Computed values

At the r²SCAN level, LiKTa2O6 [R3] shows an average electron effective mass of 0.68 m₀.

At the PET-MAD-S 1.6 (machine-learned potential) level, tetragonal HfNbO6Pb2 [P4mm] (at 9 GPa) shows a volume of 13 Å^3/atom.

At the SevenNet-0 (machine-learned potential) level, rhombohedral Al2LaO6Sc [R32] shows a formation energy from the elements of -3.2 eV atom⁻¹.

At the GGA-PBEsol level, NbTi2MoN4 [P4/mmm] (at 6 GPa) shows a volume of 10 Å^3/atom.

At the MACE-MPA-0 (machine-learned potential) level, orthorhombic Ba2Cu2LaO7Tl [Pmm2] shows a volume of 15 Å^3/atom.

According to GGA-PBEsol, Hg3SSe2 [P-3m1] has a formation energy from the elements of -0.1 eV atom⁻¹.

According to PW91, orthorhombic GeHf3O8 [Pmmm] has a formation energy from the elements of -3.0 eV atom⁻¹.

According to HSE03, hexagonal CGe2Si [P-6m2] has a calculated band gap of 0.0 eV.

According to GGA-PBEsol, Ga4Al4P3As5 [Pm] (+0.8% uniaxial strain along [010]) has a hole conductivity effective mass (directional harmonic mean) of 0.234 m₀, an elastic strain energy of 0.502 meV atom⁻¹ and an applied uniaxial stress (σ > 0 for tension) of 0.922 GPa.

At the GGA-PBEsol level, hexagonal GeO4Si [P6_3mc] (at 10 GPa) shows a volume strain εV of -6.217 %.

At the PET-OMAD-S (machine-learned potential) level, monoclinic Al2As2LaRb [Pm] shows a formation energy from the elements of -0.5 eV atom⁻¹.

According to GGA-PBEsol, rhombohedral HgTe2Zn [R3m] (+1% (11-20) biaxial strain) has a length of lattice vector c of 44.18 angstrom, a D_calc of 6.850 g/cm3, an average distance from each atom to its closest neighbor of 2.707 angstrom, a minimum first-shell coordination distance d_min of Hg of 2.792 angstrom, a longest Hg bond length in the first coordination shell of 2.815 angstrom and an out-of-plane strain ε⊥ for the (11-20) orientation of -0.850 %.

At the r²SCAN level, an ultrathin sheet of CeLaTe6 (both in-plane lattice constants changed by -1%) (remark: doubtful) shows a density of states within about 0.2 eV of the Fermi energy of 0.321 states/eV per atom, a DOS spin polarization near EF of 44.56 % and a maximum site-projected spin moment of 0.873 μ_B.

At the r²SCAN level, tetragonal Ag2Ge2Sr [I4/mmm] shows a density of states within about 0.2 eV of the Fermi energy of 0.293 states/eV per atom.

According to MACE-MPA-0 (machine-learned potential), rhombohedral Li2NbO6Ta [R-3] (-4.5% (0001) biaxial strain) has a volume of 10 Å^3/atom.

At the AM05 level, trigonal Mo7N8W [P3m1] (-3% (0001) biaxial strain) shows a density of states within about 0.4 eV of the Fermi energy of 0.452 states/eV per atom.

At the AM05+U level, rhombohedral Ni3Pb2S2 [R-3m] (-2% (0001) biaxial strain) shows a volume of 16 Å^3/atom. Experiment gives unstrained Ni3Pb2S2 (R-3m) a volume of 17.51 Å³/atom (diffraction).

According to Stillinger-Weber (force field), hexagonal zinc monosulfide (ZnS) [P6_3mc] (at 12 GPa) has a volume of 18 Å^3/atom. As measured, ZnS (4-layer polytype, P63mc) at ambient pressure has a volume of 19.81 Å³/atom (diffraction).

According to GGA-PBE, orthorhombic La2O5Ti (uniaxial [100] strain of -3%) has a longest La bond length in the first coordination shell of 2.583 angstrom and a mean transverse strain ε_trans of 0.997 %.

According to GGA-PBE, Cu2PbTiO4 [I-4m2] (remark: doubtful) has a density of states within about 0.2 eV of the Fermi energy of 0.332 states/eV per atom.

According to DFT-LDA, hexagonal SiTa [P6_3/mmc] has a density of states within about 0.2 eV of the Fermi energy of 0.815 states/eV per atom.

According to SCAN, hexagonal CoInNi [P6_3/mmc] has a net magnetic moment μ of 0.6 Bohr magnetons per atom.

At the GGA-PBEsol level, cubic AlSe4Ta4Te4 [F-43m] shows a volume of 25 Å^3/atom.

At the PBE+D3(BJ) level, cubic As4Sn3 [Fd-3m] (remark: doubtful: it includes the strain energy of another functional's geometry) shows an energy relative to the P63/m phase of -73.54 meV atom⁻¹.